Formula & Symmetry & System & Theory & Remark & Result & observed \\
\hline
Pt3VSe4Te4 & P3m1, trigonal & ferromagnetic (0001) sheets with alternating magnetization & r2SCAN+D3(BJ) & - & lattice constant a 3.832 Å; lattice constant c 21.65 Å; density 8.820 g/cm³; mean distance to the nearest neighbour 2.608 Å & - \\
Ho2CN2O2 & P-3m1, trigonal & at a pressure of 10 GPa & PBEsol & - & lattice constant a 3.587 Å; lattice constant c 7.947 Å; density 7.536 g/cm³; mean distance to the nearest neighbour 1.761 Å; shortest distance from N to its first shell of neighbours 1.226 Å; longest distance from N to its first shell of neighbours 1.226 Å & - \\
niobium(IV) telluride (NbTe2) & P-6m2, hexagonal & - & r2SCAN+D3(BJ) & - & lattice constant a 3.688 Å; lattice constant c 27.14 Å; density 7.231 g/cm³; mean distance to the nearest neighbour 2.795 Å; shortest distance from Te to its first shell of neighbours 2.788 Å; longest distance from Te to its first shell of neighbours 2.802 Å & NbTe2 (C2/m): density = 7.6 g/cm³ \\
CB4Cl6O & R3m, rhombohedral & at a pressure of 1 GPa & HSE06+D3 & - & lattice constant a 10.81 Å; lattice constant c 7.326 Å; density 1.907 g/cm³; mean distance to the nearest neighbour 1.609 Å; shortest distance from B to its first shell of neighbours 1.498 Å; longest distance from B to its first shell of neighbours 1.745 Å & CB4Cl6O (R3m) at ambient pressure: a = 11.15, c = 7.586 Å (292 K, diffraction) \\
TiHfGe2O8 & Imm2, orthorhombic & - & HSE06 & - & lattice constant a 6.383 Å; lattice constant b 6.485 Å; lattice constant c 6.000 Å; density 6.681 g/cm³; mean distance to the nearest neighbour 1.899 Å; shortest distance from Ge to its first shell of neighbours 1.858 Å & - \\
Fe2La2O3S2 & I4/mmm, tetragonal & - & r2SCAN & - & lattice constant a 4.026 Å; lattice constant c 17.99 Å; density 5.715 g/cm³; mean distance to the nearest neighbour 2.302 Å; shortest distance from O to its first shell of neighbours 2.013 Å; longest distance from O to its first shell of neighbours 2.366 Å & a = 4.044, c = 17.879 Å (anti-Sr2MnO2Mn2Sb2 type, tetragonal, 300 K, powder X-ray diffraction) \\
Co4ZnGa3 & R-3m & - & r2SCAN & - & lattice constant a 4.015 Å; lattice constant c 19.68 Å; density 9.251 g/cm³; mean distance to the nearest neighbour 2.441 Å & - \\
Fe6GaSi & P-6m2 & - & PBEsol & - & lattice constant a 5.027 Å; lattice constant c 4.091 Å; density 8.031 g/cm³; mean distance to the nearest neighbour 2.469 Å & - \\
AlIn4N3As2 & Cm, monoclinic & - & r2SCAN & - & lattice constant a 12.41 Å; lattice constant b 3.717 Å; lattice constant c 9.385 Å; density 6.087 g/cm³; mean distance to the nearest neighbour 2.172 Å; β of the conventional cell 121.3 ° & - \\
YbPd3B2 & P6/mmm & - & r2SCAN & doubtful: two programs disagree under PBEsol & lattice constant a 5.401 Å & - \\
ScRh4In3 & R-3m & - & r2SCAN & - & lattice constant a 4.534 Å; lattice constant c 22.10 Å; density 10.14 g/cm³; mean distance to the nearest neighbour 2.751 Å; shortest distance from In to its first shell of neighbours 2.737 Å; longest distance from In to its first shell of neighbours 2.799 Å & - \\
zircon gadolinium orthovanadate & - & -1.6% uniaxial strain parallel to [001] & PBEsol & - & lattice constant a 7.225 Å; lattice constant c 6.199 Å; density 5.587 g/cm³; mean distance to the nearest neighbour 1.813 Å; shortest distance from Gd to its first shell of neighbours 2.337 Å; longest distance from Gd to its first shell of neighbours 2.415 Å & unstrained GdVO4 (zircon type, I41/amd): a = 7.211, c = 6.35 Å (X-ray diffraction); unstrained GdVO4 (zircon, I41/amd): density = 5.48 g/cm³ (single crystal) \\
Ga2BPAs2 & Imm2, orthorhombic & (001) plane strained biaxially by +3% & HSE06 & - & lattice constant a 3.798 Å; lattice constant b 11.58 Å; lattice constant c 5.253 Å; density 4.760 g/cm³; mean distance to the nearest neighbour 2.207 Å; shortest distance from B to its first shell of neighbours 2.102 Å & - \\
Ru2LaSrGe2 & P4mm, tetragonal & - & r2SCAN & - & lattice constant a 4.358 Å; lattice constant c 7.184 Å; density 6.984 g/cm³; mean distance to the nearest neighbour 2.706 Å & - \\
Ge3Sn2SeTe4 & Imm2 & +2% biaxial strain in the (001) plane & HSE06 & - & lattice constant a 4.298 Å; lattice constant b 6.227 Å; lattice constant c 22.00 Å; density 5.892 g/cm³; mean distance to the nearest neighbour 2.847 Å; shortest distance from Te to its first shell of neighbours 2.801 Å & - \\
Sr4SeTe3 & Cmmm, orthorhombic & -1.2% uniaxial strain parallel to [100] & HSE06 & - & lattice constant a 9.218 Å; lattice constant b 13.20 Å; lattice constant c 4.686 Å; density 4.731 g/cm³; mean distance to the nearest neighbour 3.256 Å; shortest distance from Te to its first shell of neighbours 3.287 Å & - \\
Y4Sb3Bi & Cmmm, orthorhombic & - & r2SCAN & - & lattice constant a 8.825 Å; lattice constant b 12.48 Å; lattice constant c 4.410 Å; density 6.359 g/cm³; mean distance to the nearest neighbour 3.109 Å & - \\
Cu8AuPd5 & Amm2, orthorhombic & at a pressure of 2.5 GPa & r2SCAN & - & lattice constant a 4.019 Å; lattice constant b 4.023 Å; lattice constant c 22.50 Å; density 11.30 g/cm³; mean distance to the nearest neighbour 2.503 Å; shortest distance from Cu to its first shell of neighbours 2.435 Å & - \\
Sc2GeO4 & Fd-3m, cubic & at a pressure of 4 GPa & HSE06 & - & lattice constant a 8.955 Å; density 4.191 g/cm³; mean distance to the nearest neighbour 2.122 Å; shortest distance from Sc to its first shell of neighbours 2.115 Å; longest distance from Sc to its first shell of neighbours 2.115 Å; change in volume -2.609 % & - \\
C18H22Al2O4Se2 & P-1 & at 2 GPa & HSE06+D3 & - & lattice constant a 6.953 Å; lattice constant b 7.752 Å; lattice constant c 9.325 Å; density 1.841 g/cm³; mean distance to the nearest neighbour 1.183 Å; shortest distance from Se to its first shell of neighbours 1.886 Å & C18H22Al2O4Se2 (P-1): a = 7.582, b = 7.859, c = 9.786 Å (single crystal, 163 K, single-crystal X-ray diffraction, on the paper's own axes) \\
NbTlBa2O6 & R-3, rhombohedral & - & PBEsol & - & lattice constant a 5.948 Å; lattice constant c 14.42 Å; density 7.531 g/cm³; mean distance to the nearest neighbour 2.155 Å & - \\
C2H9N4O4As & Cc, monoclinic & at a pressure of 0.5 GPa & r2SCAN+D3(BJ) & - & lattice constant a 6.616 Å; density 2.151 g/cm³; mean distance to the nearest neighbour 1.161 Å; shortest distance from N to its first shell of neighbours 1.012 Å; longest distance from N to its first shell of neighbours 1.037 Å & - \\
Ag3Pt & Pm-3m, cubic & - & PBEsol & - & lattice constant a 4.008 Å; density 13.38 g/cm³; mean distance to the nearest neighbour 2.834 Å & - \\
Zn11Mn3 & Immm, orthorhombic & (001) plane strained biaxially by -2% & PBEsol & - & lattice constant a 2.603 Å; lattice constant b 11.41 Å; lattice constant c 12.78 Å; density 7.739 g/cm³; mean distance to the nearest neighbour 2.500 Å; shortest distance from Zn to its first shell of neighbours 2.439 Å & - \\